Formula  Space group  Case  Theory  Remark  Result  lab value
MnAuCs₂Cl₆  P3̄m1  -  MACE-MPA-0 (machine-learned potential)  -  ΔEf -1.34 eV atom⁻¹  -
SnGe₃Si₈  P3m1  -  PBE  doubtful: the gap is so narrow that the bands may be crossed or inverted  calculated energy gap 0.03 eV  -
tausonite (TiSrO₃)  -  -  PET-MAD-S 1.6 (machine-learned potential)  -  Hill-averaged shear modulus GH 114.8 GPa; E_VRH 282.7 GPa; elastic stiffness coefficient c11 330.9 GPa; elastic stiffness coefficient c12 97.97 GPa; elastic stiffness coefficient c44 113.7 GPa; Poisson's ratio (Hill) 0.232  shear modulus = 116.8 GPa, Young's modulus = 285 GPa, C11 = 311.6 GPa (cubic perovskite, single crystal, 295 K, resonant ultrasound spectroscopy), C12 = 102.5 GPa (cubic, single crystal), C44 = 122 GPa (cubic perovskite), Poisson's ratio = 0.23
Hf₂NS  P4/mmm  -  rSCAN  -  density of states within about 0.2 eV of the Fermi energy 0.498 states/eV per atom; average Fermi velocity 8.313 10⁵ m/s  -
Ga₂BP₃  Imm2  +3% biaxial strain in the (001) plane, other dimensions held  PBEsol  -  effective mass of electrons 0.33 m0  -
orthorhombic GeS  -  -  HSE06  -  calculated energy gap 1.63 eV  band gap = 1.69 eV (orthorhombic layered alpha-GeS, 0 K, optical absorption)
VRbOF₄  Pnma  -  PBE+U  -  ΔEf -2.95 eV atom⁻¹  -
Cs₂HF  R3̄m  -  PBE  -  a-axis length 4.419 Å; cell length c 21.77 Å; density 3.867 g/cm³; ⟨dNN⟩ 3.109 Å; min. F–1NN distance 3.086 Å; longest F bond length in the first coordination shell 3.086 Å  -
VTiO₄  I4̄m2  started as Imm2  SCAN  doubtful: it includes the strain energy of another functional's geometry  ΔEf -2.98 eV atom⁻¹  -
Cs3Na2Br5  I4/mmm  -  PBE  -  atomic volume 42.8 Å³/atom  -
Ta₃C₂  P6₃/mmc  -  SCAN  -  calculated energy gap 0.00 eV  -
C  Fd-3m  -  TPSS  -  calculated energy gap 4.27 eV  band gap = 5.4 eV (diamond, 298 K)